DFT results

| Compound | Symmetry | System | Method | Remark | Result | lab value |
|---|---|---|---|---|---|---|
| Mg2CdZnO4 | P4/mmm | - | MACE-MPA-0 (machine-learned potential) | - | C44 77.56 GPa | - |
| Sc5NiSb9 | P4/n | - | GGA-PBE | - | E_form -0.56 eV/atom | - |
| ZnB4Pb | Pmmm | - | optB88-vdW | doubtful: it relaxed to a cell whose proportions differ from the given one's by over 8% | V/N 12.2 Å³/atom | - |
| Zn4S3O | Cm | -1.2% biaxial strain in the (010) plane | GGA-PBEsol | - | unit-cell edge length a 13.30 Å; lattice parameter b 3.709 Å; c 6.215 Å; density ρ 4.573 g/cm^3; mean NN distance 2.142 Å; shortest O–neighbor distance in the first coordination shell 1.995 Å | - |
| W2S3Te | P-3m1 | - | PBE+D3(BJ) | - | E_form -0.67 eV/atom | - |
| hcp Sc | P63/mmc | - | r2SCAN meta-GGA | - | DOS near EF (about ±0.4 eV) 1.677 states/eV per atom; shear modulus (VRH average) 29.24 GPa; Hill Young's modulus EH 74.66 GPa; C11 100.2 GPa; C12 44.14 GPa; C13 28.98 GPa | shear modulus 29.4 GPa (298 K), Young's modulus 74.4 GPa (α, 300 K), C11 99.3 GPa (single crystal), C12 39.7 GPa (295 K, measured values compiled by Hearmon), C13 29.4 GPa (single crystal) |
| PtNiSi4 | R-3m | - | GGA-PBE | - | V/N 15.0 Å³/atom | - |
| Ce | Fm-3m | started as C2/m | SCAN | - | calculated band gap 0.00 eV | Ce (β, hexagonal, P63/mmc): band gap 0 eV (metallic, no gap) |
| Sr2PbTiO6 | Amm2 | - | SevenNet-l3i5 (machine-learned potential) | - | E_form -2.37 eV/atom | - |
| InAlSb2 | P-4m2 | at 4 GPa | DFT-LDA | - | softest optical mode frequency at q = 0 (negative if unstable) 37.91 1/cm | - |
| Cu | Fm-3m | - | SevenNet-0 (machine-learned potential) | - | shear modulus (VRH average) 37.85 GPa; Hill Young's modulus EH 104.4 GPa; C11 175.8 GPa; C12 126.6 GPa; C44 50.50 GPa | shear modulus 45 GPa (approximate), Young's modulus 117 GPa (fcc), C11 170 GPa (fcc, single crystal, 298 K), C12 121 GPa (fcc, single crystal), C44 75.4 GPa (cubic, single crystal, 298 K) |
| Zn4As2S | P4/mmm | - | PET-OMat-S (machine-learned potential) | - | V/N 19.9 Å³/atom | - |
| zinc-blende ZnSe | F-43m | - | GGA-PBE | - | V/N 23.8 Å³/atom | volume 22.76 Å³/atom (diffraction) |
| Pd6GeSi2 | P-6 | - | GGA-PBE | - | E_form -0.65 eV/atom | - |
| YTlBr4 | Cmmm | +2.25% uniaxial strain along [001], other dimensions held | GGA-PBEsol | - | orientationally averaged electronic relative permittivity εr,∞ 3.777 | - |
| AgCu4As3S4 | Pm | +1.5% biaxial strain in the (001) plane | GGA-PBEsol | - | DOS near EF (about ±0.4 eV) 0.334 states/eV per atom | - |
| HfGeSn3S5Se5 | P3m1 | - | GGA-PBE | - | calculated band gap 0.16 eV | - |
| ilmenite TiFeO3 | R-3 | +1% biaxial strain in the (0001) plane | GGA-PBE | - | net magnetic moment μ 0.80 μB/atom | - |
| LiAlSe2 | R-3m | - | DFT-LDA | without LO-TO splitting | ω_max(Γ) 414 1/cm | - |
| Mn2SSe | R-3m | +3% biaxial strain in the (0001) plane | r2SCAN meta-GGA | - | net magnetic moment μ 0.00 μB/atom | - |
| HfWN2 | P-6m2 | - | PW91 | - | DOS near EF (about ±0.2 eV) 0.292 states/eV per atom; average vF 2.646 10⁵ m/s | - |
| Y3Pd4 | R-3 | - | PET-OMAD-S (machine-learned potential) | - | V/N 19.9 Å³/atom | - |
| TaNbW2Se8 | Pmm2 | -0.8% biaxial strain in the (010) plane | GFN1-xTB (tight binding) | - | DOS near EF (about ±0.4 eV) 0.483 states/eV per atom; elastic strain energy 1.326 meV atom⁻¹; average in-plane stress (σxx + σyy)/2 (tensile > 0) -1.359 GPa | - |
| CsCl-type HgMn | - | -1% uniaxial strain along [001] | GGA-PBEsol | - | DOS near EF (about ±0.4 eV) 0.586 states/eV per atom; largest local spin magnetic moment μ_spin 3.550 μ_B; elastic strain energy -0.096 meV atom⁻¹; uniaxial stress (tension positive) 0.023 GPa | unstrained HgMn (Pm-3m): ordered moment 3.7 μB (powder, for Mn, neutron diffraction) |
| InAl3O6 | R32 | R3 order with 38% unlike pairs | HSE06@PBE | - | calculated band gap 5.48 eV | - |
| Pt4Ni4Ge3Ti5 | Pm | - | MACE-MPA-0 (machine-learned potential) | - | E_form -0.59 eV/atom | - |
| B2 NiZn | - | - | GGA-PBE | - | V/N 12.1 Å³/atom | volume 12.30 Å³/atom (diffraction) |
| Ni5Au8Ag2 | Pnnm | - | GGA-PBE | - | unit-cell edge length a 9.338 Å; lattice parameter b 17.10 Å; c 2.907 Å | - |
| MgScLuO4 | I4mm | - | GGA-PBEsol | - | electron band mass 0.74 m₀ | - |
| GeS | F-43m | - | vdW-DF-C09 | - | V/N 27.9 Å³/atom | GeS (Pnma): volume 20.48 Å³/atom (diffraction) |
| Zn6S5Te | Cm | -2% uniaxial strain along [100] | GGA-PBE | - | maximum first-shell Zn–neighbour separation r_max 2.592 Å; average transverse strain 0.567 % | - |
| SnZnO2 | R3m | - | GGA-PBEsol | - | directionally averaged hole effective mass (harmonic mean) 0.635 m₀ | - |